GGA-PBE gives TbCr4P2 (Pnnm) an E_form of -0.59 eV per atom.

MACE-MPA-0 (machine-learned potential) predicts that Hf₃WC₄ (Pm3̄m) has an E_form of -0.72 eV per atom.

r2SCAN meta-GGA gives ScInN₂ (R3̄m) an E_form of -1.03 eV per atom.

PET-OMat-S (machine-learned potential) predicts that RbCsCuBr₄ (I4̄m2) has an E_form of -1.20 eV per atom.

PET-MAD-S 1.6 (machine-learned potential) predicts that Ge₂Si₉C (P3m1) has an E_form of 0.19 eV per atom.

PBE+D3(BJ) gives SiS2 (P21/c) an E_form of -0.75 eV per atom. As measured, SiS2 (Ibam) has a formation enthalpy of -250.6 kJ/mol (298 K).

GGA-PBEsol predicts that ZrTaWC₃ (P3̄m1) (P3̄m1 atomic arrangement with 0% mixed pairs) has an E_form of -0.51 eV per atom.

r2SCAN+rVV10 predicts that HfTaNbC₃ (P3m1) (remark: doubtful: it includes the strain energy of another functional's geometry) has an E_form of -0.88 eV per atom.

PET-OMat-S (machine-learned potential) gives MnPdNiGe (F4̄3m) an E_form of -0.23 eV per atom.

PET-OMat-S (machine-learned potential) predicts that Hf2Au (I4/mmm) has an E_form of -0.45 eV per atom.

rVV10 gives InAl5N5As (P3m1) an E_form of -0.90 eV per atom.

MACE-MPA-0 (machine-learned potential) predicts that Sr2HfZrO6 (I4/m) has an E_form of -3.47 eV per atom.

MACE-MPA-0 (machine-learned potential) predicts that Hf₃Nb₂S₁₀ (I4/mmm) has an E_form of -1.01 eV per atom.

PET-MAD-S 1.6 (machine-learned potential) predicts that Sc₃GaN₄ (Cmmm) has an E_form of -1.69 eV per atom.

PBEsol+SOC predicts that Ge4Si (I-4m2) (remark: doubtful: it includes the strain energy of another functional's geometry) has an E_form of 0.01 eV per atom.

DFT-LDA predicts that GeBi₂Sb₂Te₇ (P3̄m1) has an E_form of -0.15 eV per atom.

r2SCAN meta-GGA predicts that a 2D slab of SnGeRhVTe₆ (remark: doubtful: it includes the strain energy of another functional's geometry) has an E_form of -0.26 eV per atom.

r2SCAN meta-GGA gives RuMoN₂ (R3̄m) (remark: doubtful: it includes the strain energy of another functional's geometry) an E_form of 0.24 eV per atom.

PBE+rVV10L gives Zr3GeO8 (C2/m) an E_form of -2.98 eV per atom.

GGA-PBEsol predicts that Cu₂NiSn (Amm2) has an E_form of -0.10 eV per atom. When Cu2NiSn (alloy, Fm-3m) is measured, the formation enthalpy is -56.39 kJ/mol, or -0.1461 eV/atom (298 K, tin solution drop calorimetry).

DFT-LDA gives SnReS₄ (P6̄m2) (remark: doubtful: it includes the strain energy of another functional's geometry) an E_form of -0.26 eV per atom.

GGA-PBEsol gives SiGe3O8 (C2) an E_form of -1.99 eV per atom.

r2SCAN meta-GGA predicts that Au₃CuNi₂Sn₂ (Amm2) has an E_form of 0.04 eV per atom.

GGA-PBEsol predicts that LaFeAl₂O₆ (I4̄2m) (remark: not the ground state) has an E_form of -2.65 eV per atom.

GGA-PBE predicts that wurtzite InN (P63mc) has an E_form of 0.08 eV per atom. When it is measured, the formation enthalpy is -4.8 kcal/mol, or -0.104 eV/atom (298 K).

SevenNet-0 (machine-learned potential) gives vanadium-gallium (P6₃/mmc) an E_form of -0.09 eV per atom.

revPBE predicts that Sr2SnTiO6 (Pmm2) has an E_form of -2.54 eV per atom.

PET-OMat-S (machine-learned potential) predicts that ScAlN2 (P4/mmm) has an E_form of -1.44 eV per atom.

GGA-PBEsol predicts that Mg₅S₄Se (Cm) has an E_form of -1.37 eV per atom.

PET-MAD-S 1.6 (machine-learned potential) gives AuInSe₂ (P3m1) an E_form of -0.33 eV per atom.

r2SCAN+rVV10 predicts that Mo₄S₃Te₅ (Cm) has an E_form of -0.56 eV per atom.

PET-OMat-S (machine-learned potential) gives MnFe₂Al (I4/mmm) an E_form of -0.21 eV per atom.